Formula, Space group, Case, Theory, Result, expt.
ScAlO3 (scandium aluminate), No. 12, "biaxial ε∥ = -1.5%, (001) plane", LDA, calculated band gap 3.9 eV, -
Sn3SiSe8, No. 71, -, LDA, density of states within about 0.4 eV of the Fermi level 0.412 states/eV per atom, -
MgHg5S6, No. 156, -, PET-OMat-S (machine-learned potential), elastic constant C44 14.89 GPa, -
GaN (gallium nitride), No. 187, -, GGA-PBE, volume 10 Å³ per atom, GaN (P63mc): volume = 11.52 Å³/atom (diffraction)
Cd2Hg2ZnTe5, No. 160, "biaxial ε∥ = +0.75%, (0001) plane", GGA-PBE, "energy relative to the unstrained cell 0.701 meV/atom; mean in-plane stress, positive in tension 0.493 GPa", -
GeSn2, P-3m1, -, GGA-PBE, density 5.313 g/cm³; mean distance to the nearest neighbour 2.702 Å; lattice constant a 4.498 Å; lattice constant c 11.06 Å; mean distance from the Sn site to its 4 nearest neighbours 2.778 Å, -
Mo2TiN3, No. 187, -, GGA-PBEsol, energy of formation -1.0 eV per atom, -
Hf3NiSi4, No. 6, "biaxial ε∥ = +0.75%, (010) plane", PET-OMat-S (machine-learned potential), volume 16 Å³ per atom, -
wurtzite copper(I) iodide, -, "uniaxial ε_[0001] = +3%, ε⊥ = 0", MS2, "energy relative to the unstrained cell 5.748 meV/atom; uniaxial stress, positive in tension 2.285 GPa", -
Nb2C (diniobium carbide), No. 164, lattice fixed to that of Sc2C, PET-OMAD-S (machine-learned potential), elastic constant C11 151.3 GPa; elastic constant C12 2.08 GPa; elastic constant C13 -69.46 GPa; elastic constant C33 90.19 GPa; elastic constant C44 -7.48 GPa, -
ZnSiPBi, No. 160, under an applied pressure of 1 GPa, GGA-PBE, volume 25 Å³ per atom, -
hexagonal gadolinium oxide, -, "biaxial ε∥ = +1%, (0001) plane", r²SCAN, "hole mass (harmonic mean over directions) 1.014 m_e; largest spin moment on one atom 6.752 μB; energy relative to the unstrained cell 2.201 meV/atom; mean in-plane stress, positive in tension 2.674 GPa", -
Rb2HgF4, No. 139, under an applied pressure of 0.5 GPa, AM05, volume 20 Å³ per atom, -
HfTiO4, P21, -0.75% biaxial strain in the (001) plane, GGA-PBEsol, calculated smallest direct gap 2.595 eV, -
In2AlGaMg2O8, No. 6, uniaxial strain ∥ [001]: +3%, GGA-PBE, mean electron mass 0.26 electron masses, -
Al2AsSb, R3m, -, PET-MAD-S 1.6 (machine-learned potential), bulk modulus 58 GPa, -